According to DFT-LDA, Bi2InS4I (space group C2/m) (remark: doubtful: it includes the strain energy of another functional's geometry) has an enthalpy of formation of -0.59 eV per atom.

At the GGA-PBEsol level, intermetallic Fe4PdAl5 (space group P4/mmm) shows a mass per unit volume of 6.442 g/cm3, a mean nearest-neighbour distance of 2.471 Å, an a-axis lattice constant of 2.884 Å, a cell parameter along the c axis of 14.40 Å and an average Pd-site bond length (8 nearest neighbors) of 2.632 Å.

At the GGA-PBEsol level, BaBiO3 (barium bismuth oxide) (space group Pm-3m) (P = 6 GPa) shows a reflectance at 589 nm of 2.895 %, a real part of the complex refractive index at 589 nm of 1.402, an absorption index k at 589 nm of 0.076, a real part of the complex refractive index at 193 nm of 2.383 and an absorption index k at 193 nm of 1.102.

At the PET-OMAD-S (machine-learned potential) level, W3CrO12 (tungsten chromium oxide) (space group Cm) shows a mean atomic volume of 13.6 Å^3/atom.

At the GGA-PBEsol level, CeGa (space group Cmcm) shows an a-axis lattice constant of 4.288 Å, a cell parameter along the b axis of 11.03 Å, a cell parameter along the c axis of 4.071 Å, a mass per unit volume of 7.238 g/cm3, a mean nearest-neighbour distance of 2.822 Å and a smallest first-neighbour distance of gallium of 2.573 Å. Experimentally, it has a = 4.473, b = 11.339, c = 4.201 Å (on the paper's own axes).

According to DFT-LDA, Ni3Al (trinickel aluminide) (space group Cmmm) has an enthalpy of formation of -0.40 eV per atom. Experimentally, Ni3Al (Cu3Au type, Pm-3m) has a formation enthalpy of -37.6 kcal/mol.

At the GGA-PBEsol level, CsScH2P2O8 (space group P21/c) ([100] axis strained uniaxially by +3%) (remark: without LO-TO splitting) shows a highest-frequency Γ mode without LO–TO splitting of 3381 cm-1.

At the SevenNet-0 (machine-learned potential) level, ZrNiCuSi2 (zirconium nickel copper silicide) (space group I-4m2) shows an enthalpy of formation of -0.67 eV per atom.

According to GGA-PBEsol, Mg2CuInSe4 (magnesium copper indium selenide) (space group P1) (54% unlike-species pairs, P1 ordering) has a calculated band gap of 0.00 eV.

According to r²SCAN, intermetallic Mn4CoAl5 (space group P4/mmm) (+1% isotropic strain within the (001) plane) has a reflectance at 589 nm of 47.92 %, a real part of the complex refractive index at 589 nm of 2.648, an absorption index k at 589 nm of 2.651, a real part of the complex refractive index at 193 nm of 2.030 and an absorption index k at 193 nm of 2.350.

At the PET-OMat-S (machine-learned potential) level, Cd2HgZnSe4 (space group Ima2) shows an aggregate shear-wave velocity VS of 1.699 km/s and a Debye temperature (elastic) of 185.8 K.

At the GGA-PBEsol level, BaYCrNiO5 (space group P4mm) shows a mean atomic volume of 12.2 Å^3/atom.

At the SevenNet-l3i5 (machine-learned potential) level, intermetallic Ni2AgAl5 (space group Imm2) shows a lowest zone-center optical phonon frequency (negative if imaginary) of -31.03 cm-1.

According to HSE, intermetallic ZrCoCu4 (space group F-43m) has a calculated band gap of 0.00 eV.

At the HSE level, NaLaZr2O6 (sodium lanthanum zirconium oxide) (space group R3) (remark: doubtful) shows a mh* (harmonic average over directions) of 3.751 m₀.

According to MACE-MPA-0 (machine-learned potential), intermetallic TaPt2Ni (space group I4/mmm) ([001] axis strained uniaxially by +1%) has an E(ε) − E(0) of 1.140 meV per atom and a uniaxial normal stress (compression negative) of 2.481 GPa.

At the mTASK level, C4H12CuN2O4 (space group P21/c) (at 1 GPa) (remark: doubtful: the run may have ended in a false, metastable or unconverged electronic or spin state) shows a CBM effective mass of 6.16 m₀.

At the GGA-PBEsol level, Ni5AlAs (nickel aluminum arsenide) (space group P4/mmm) shows a density of states N(E) averaged over approximately EF ± 0.2 eV of 0.194 states/eV per atom.

According to GGA-PBEsol, Fe9Ge (iron germanide) (space group C2/m) (ISPIN = 1) (remark: doubtful: the cells may differ in a second way, such as a distortion that only some of them made, so their differences needn't come from the stated change) has a mean atomic volume of 10.5 Å^3/atom.

At the GGA-PBEsol level, Hf4AlC3 (hafnium aluminum carbide) (space group P63/mmc) (-1% isotropic strain within the (11-20) plane) shows a density of states N(E) averaged over approximately EF ± 0.4 eV of 0.226 states/eV per atom, an E(ε) − E(0) of 3.945 meV per atom and an average in-plane stress (tensile positive) of -4.117 GPa.

At the SevenNet-0 (machine-learned potential) level, intermetallic Hf4MnGa (space group P4/mcc) shows a lowest zone-center optical phonon frequency (negative if imaginary) of 58.37 cm-1.

According to WC, intermetallic ZrCoPtAl (space group F-43m) has a density of states N(E) averaged over approximately EF ± 0.2 eV of 0.751 states/eV per atom, a mean Fermi speed of 2.760 10⁵ m/s, a spin polarization near the Fermi level of -18.53 % and a largest on-site spin moment of 1.280 Bohr magnetons.

According to PET-OMat-S (machine-learned potential), intermetallic Ta2Ir5Co (space group Amm2) has a bulk elastic modulus of 298 GPa.

According to r²SCAN, RuAgF6 (ruthenium silver fluoride) (space group R-3) (remark: doubtful) has a mh* (harmonic average over directions) of 1.448 m₀.

According to GGA-PBEsol, BaYAgSe3 (barium yttrium silver selenide) (space group Cmcm) (+2% isotropic strain within the (001) plane) has a calculated band gap of 1.21 eV.

According to WC, wolframite indium orthotantalate (space group P2/c) (+2% isotropic strain within the (010) plane) has a CBM effective mass of 1.01 m₀.

At the HSE level, MgPbSn2Se4 (magnesium lead tin selenide) (space group P2/m) shows an enthalpy of formation of -0.65 eV per atom.

At the HSE level, intermetallic PtAg3 (space group Pm-3m) shows a density of states N(E) averaged over approximately EF ± 0.2 eV of 0.220 states/eV per atom, a mean Fermi speed of 10.51 10⁵ m/s, a modulus of rigidity (Hill average) of 39.66 GPa, a Young's modulus (Voigt–Reuss–Hill average) of 107.5 GPa, a total-energy difference E − E_I4/mmm of -6.16 meV per atom and a Poisson's ratio (Voigt–Reuss–Hill average) of 0.355.

According to MS0, Mg2Sn2S3Se (space group R-3m) has a density of states N(E) averaged over approximately EF ± 0.2 eV of 0.047 states/eV per atom.

According to PBEsol+DMFT, Mn5B2 (space group C2/c) (+3% uniaxial strain along [010]) has a maximum dynamically screened moment of a d shell in the paramagnetic state of 0.884 Bohr magnetons, a maximum short-time (τ = 0) d-shell moment of 2.181 Bohr magnetons and a mass enhancement m*/m of 1.839.

At the GGA-PBEsol level, 9R-barium metagermanate shows a Debye temperature (elastic) of 457.4 K.

At the MACE-MPA-0 (machine-learned potential) level, CaSbO3 (space group C2/m) (remark: without LO-TO splitting) shows a highest-frequency Γ mode without LO–TO splitting of 639 cm-1.